First-principles data

revTPSS run on chromium trichloride, 2D sheet finished: largest single-site spin moment (m_max) = 2.838 Bohr magnetons
PET-OMat-S (machine-learned potential) run on Cd5S2Se2Te [R-3m] (remark: without LO-TO splitting) finished: top zone-centre optical mode = 228 1/cm
DFT (r2SCAN) run on CaCd2Sb2 [P-3m1] finished: average volume per atom = 29.1 Å³ per atom; vs measured: volume 28.44 Å³/atom (diffraction)
MACE-MPA-0 (machine-learned potential) run on Mo3Nb2 [C2/m], uniaxial strain ∥ [100]: -1% finished: average volume per atom = 16.5 Å³ per atom
DFT-LDA run on lithia [Pn-3m] finished: average volume per atom = 11.3 Å³ per atom; vs measured: Li2O (Fm-3m): volume 8.22 Å³/atom (diffraction)
DFT (PBE) run on CdMgSTe [R3m], (11-20) plane strained biaxially by -0.5% finished: calculated band gap Eg = 0.76 eV
DFT (PBEsol) run on MgZnO2 [R-3m], -0.5% uniaxial strain along [11-20] finished: static εr = 16.2
DFT (PBEsol) run on InLi2Tm [Fm-3m] finished: density ρ = 6.096 g/cc, mean distance to the closest neighbouring atom = 2.975 Å, a-axis lattice constant = 6.870 Å, average distance from the Li site to its 8 nearest neighbors = 2.975 Å
HSE06@PBE run on ordered Ge0.25Sn0.75O, 2D sheet finished: calculated lowest direct band-gap energy E_dir = 3.669 eV
DFT (PBE) run on WC-type tantalum monocarbide finished: average DOS within approximately ±0.2 eV of the Fermi level = 0.846 states/eV per atom, average Fermi velocity = 3.605 10⁵ m/s
vdW-DF-cx run on ordered Hf0.5Zr1.5Cu [P2/m], +3% [001]/[010] shear strain finished: calculated band gap Eg = 0.00 eV
DFT-LDA run on Si2GeSn [Pmm2], +4.5% shear strain between [100] and [001] finished: lowest ω_opt(Γ) (< 0 if imaginary) = 75.01 1/cm
HSE06@PBE run on tetragonal potassium hexabromostannate(IV) finished: calculated lowest direct band-gap energy E_dir = 2.575 eV
PET-MAD-S 1.6 (machine-learned potential) run on AlCl8Mg2Tl [Cmmm] (remark: without LO-TO splitting) finished: top zone-centre optical mode = 511 1/cm
PET-OMat-S (machine-learned potential) run on Mo3NZn [Pm-3m] finished: longitudinal acoustic velocity (polycrystalline average) = 6.533 km s⁻¹, S-wave velocity of the polycrystalline material = 3.453 km s⁻¹, elastic Debye temperature θD = 479.8 K
DFT-LDA run on CuGaLi6 [P-6m2] finished: average volume per atom = 14.5 Å³ per atom